Simulation summary

According to optB88-vdW, Y₃GaSe₂ [Immm] (+2% biaxial strain in the (001) plane) has a theoretical VBM–CBM gap of 0.00 eV. At the LC-ωPBE level, SiSn [Imm2] (at 1 GPa) shows a theoretical VBM–CBM gap of 4.31 eV. According to PBEsol, K2NiF4-type Sr₂MnO₄ (+2.4% biaxial strain in the (100) plane, other dimensions held) (remark: not the ground state) has a theoretical VBM–CBM gap of 0.00 eV. At the HSE06 level, V₃Ru [Pm3̄n] (on the lattice of V3Co) shows a theoretical VBM–CBM gap of 0.00 eV. According to HSE06, ordered Ba₀.₇₅Sr₀.₂₅HfO₃ [Amm2] (+3.6% biaxial strain in the (001) plane, other dimensions held) has a theoretical VBM–CBM gap of 4.96 eV. According to HSEsol+SOC, La₃FeBi [R3m] has a theoretical VBM–CBM gap of 0.00 eV. According to LAK, Ba₂H₃Cl [P3̄m1] has a theoretical VBM–CBM gap of 2.65 eV. According to PBEsol, CaLiSn [I4/mmm] has a theoretical VBM–CBM gap of 0.00 eV. At the r2SCAN level, NaRb₄NBr₂ [R3̄m] shows a theoretical VBM–CBM gap of 0.00 eV. At the DD-r2SCANH level, LiMgP [P6₃mc] shows a theoretical VBM–CBM gap of 2.77 eV. When LiMgP (cubic MgAgAs type (C1b, half-Heusler), F-43m) is measured, the band gap is 2.3 eV (powder, 300 K, UV-Vis diffuse reflectance). At the HSE06 level, Cs₂H₂FI₃ [Fmm2] shows a theoretical VBM–CBM gap of 4.38 eV. At the GW (G0W0@r2SCAN) level, rutile tin(IV) oxide shows a theoretical VBM–CBM gap of 2.94 eV. Experiment gives SnO2 (P42/mnm) a band gap of 3.62 eV (rutile, 298 K). According to revPBE0, Sc2Se3 [Immm] has a theoretical VBM–CBM gap of 2.21 eV. When Sc2Se3 (Fddd) is measured, the band gap is 2.13 eV. At the HSE06 level, La₃AuS₆ [P1̄] shows a theoretical VBM–CBM gap of 1.69 eV. According to optB86b-vdW, Li₂MgGeTe₄ [I4̄] (+1% biaxial strain in the (001) plane) has a theoretical VBM–CBM gap of 1.16 eV. At the HSE06+D3(BJ) level, PtTe [R-3m] (-1.2% uniaxial strain along [1-100]) shows a theoretical VBM–CBM gap of 0.00 eV. Measurements on unstrained PtTe (R-3m) find a band gap of 0 eV (a metal, no gap). At the r2SCAN level, Rb2TlSbO4 [Imm2] shows a theoretical VBM–CBM gap of 3.24 eV. At the HSE06+D3 level, arsenic(III) selenide (As₂Se₃) [P3̄m1] (at 1 GPa) (remark: doubtful: two programs disagree under rev-vdW-DF2) shows a theoretical VBM–CBM gap of 0.89 eV. Measurements on As2Se3 (amorphous) at ambient pressure find an optical gap of 1.76 eV (Tauc plot). At the r2SCAN0 level, Ca4N2ClI [P-6m2] shows a theoretical VBM–CBM gap of 4.47 eV. At the LAK level, Heusler TiPd2Sn [Fm-3m] shows a theoretical VBM–CBM gap of 0.00 eV. According to HSE06, ordered In₀.₈Ga₀.₂As [I4̄] has a theoretical VBM–CBM gap of 0.53 eV. Experiment gives In0.8Ga0.2As (alloy, zinc blende, F-43m) a band gap of 0.55 eV (film, 77 K, photoluminescence). At the PBEsol level, ordered AlTlS₀.₅Se₁.₅ [P3m1] (-1% biaxial strain in the (0001) plane) shows a theoretical VBM–CBM gap of 0.00 eV. According to PBEsol, TiNiCu [I4mm] has a theoretical VBM–CBM gap of 0.00 eV. According to LDA, Sc₄S₃ [R3̄m] has a theoretical VBM–CBM gap of 0.00 eV.